First-principles data

r2SCAN meta-GGA run on Sr4Ni2Pt6Si7Ge [I-42m] finished: ΔE_f = -0.86 eV atom⁻¹
r2SCAN meta-GGA run on ordered Sn0.5Ge0.5Bi2Te4, point defect Zr_{Bi} (site 2 of 2) in a sheet, 1 in 8 finished: unit cell dimension a = 4.416 angstrom, unit-cell parameter b = 7.589 angstrom, vertical height h between the lowest and highest atoms = 11.25 angstrom, doped-site bond distance d_avg, averaged over the 6 nearest neighbours = 2.960 angstrom, relative change in area per atom = 0.283 %
r2SCAN meta-GGA run on Au2Ag3In2 [C2/m], (001) slab, 13.1 Å film finished: computed bandgap = 0.00 eV
GGA-PBEsol run on CaLa5S8 [I-4], Sr substituting for La (site 1 of 2), 1 in 10 finished: substitution energy = -0.05 eV
r2SCAN meta-GGA run on NbW2 [Cmmm], (100) surface, 6.4 Å film finished: specific surface energy = 3.86 J m-2
OFR2 run on Sr3Pd2As3 [P21/m], point defect V_{Sr}[0] (9-fold site), 32-atom cell, from the pure elements (remark: doubtful: it includes the strain energy of another functional's geometry) finished: formation enthalpy = 3.64 eV
r²SCAN+D3(BJ)-ATM run on Pd8Zn2Se [P4/mmm], point defect Pd_{Se}[0], 44-atom cell finished: DOS near E_F (about ±0.4 eV) = 0.733 states/eV per atom
r²SCAN+rVV10 run on MnB2TiO6 [R-3], Al substituting for B, 12.5% Al finished: total magnetization of the cell = 20 μ_B, largest atomic spin magnetic moment = 4.417 μ_B
r²SCAN+D3(BJ) run on ZrSiTe (zirconium silicon telluride) [P4/nmm] finished: volume per atom = 22.3 Å^3/atom; vs expt.: volume = 21.58 Å³/atom (diffraction)
MACE-MPA-0 (machine-learned potential) run on Hf4C3Ge [P63/mmc], neutral C vacancy (site 1 of 2), 48-atom cell, from the pure elements finished: formation enthalpy = 1.90 eV
r2SCAN meta-GGA run on Sr2HgPBi [P21/m], point defect V_{Bi}[0], 30-atom cell finished: maximum displacement of a host atom from its unrelaxed position = 0.766 angstrom
r²SCAN+SOC run on Zr2Mo2C3 [R3m], (11-20) slab, 6.3 Å film (remark: doubtful: it includes the strain energy of another functional's geometry) finished: specific surface energy = 2.55 J m-2
GGA-PBEsol run on ordered Cd0.2Zn0.8S0.4Se0.6 [R3m] finished: ΔE_f = -0.69 eV atom⁻¹
rev-vdW-DF2 run on HfWN [P3m1], neutral Hf vacancy, 27-atom cell finished: DOS near E_F (about ±0.4 eV) = 0.426 states/eV per atom
GGA-PBEsol run on Ti5In6 [Immm], (001) slab, 19.8 Å film finished: specific surface energy = 1.48 J m-2
HLE17 run on ordered Si0.5Ge0.25Sn0.25 [Ama2], (100) slab, 10.0 Å film, hydrogen-capped finished: ionization potential = 5.88 eV
r²SCAN+D3(BJ) run on LiO [P-6m2], neutral Li vacancy (site 2 of 2), 48-atom cell, O-rich finished: formation enthalpy = 0.78 eV
SOGGA run on ordered Cd0.8Hg0.2S0.8Se0.2 [Cm] (remark: doubtful: it includes the strain energy of another functional's geometry) finished: ΔE_f = -0.48 eV atom⁻¹
r²SCAN-L run on ZrTaSe2Te2 [P-3m1] finished: DOS near E_F (about ±0.4 eV) = 0.394 states/eV per atom
r2SCAN meta-GGA run on La2Ru3RhSi2P2 [C2] finished: volume per atom = 17.4 Å^3/atom
HISS+SOC run on stannite Cu2CdSnSe4 [I-42m], O substituting for Se, 1 in 16 finished: computed maximum bandgap in the neighbourhood of the Fermi energy = 0.778 eV, computed electronic gap between occupied and empty levels = 0.778 eV; vs expt.: undoped Cu2CdSnSe4 (I-42m): band gap = 0.89 eV
PBEsol+DMFT run on CoAs2O6 [P-31m], (10-11) slab, 12.1 Å film (remark: not the ground state) finished: highest long-lived on-site d-electron moment in the paramagnetic (PM) phase = 2.941 μ_B, largest instantaneous d-shell magnetic moment = 2.954 μ_B
r²SCAN+rVV10 run on titanium dioxide-II [Pbcn], point defect Mn_{Ti}, 1 in 8 finished: substitution energy = 4.16 eV
DFT-LDA run on Sr4Al6O12S [I-43m], Sn substituting for Al, 1 in 12 (remark: doubtful: it includes the strain energy of another functional's geometry) finished: substitution energy = 5.99 eV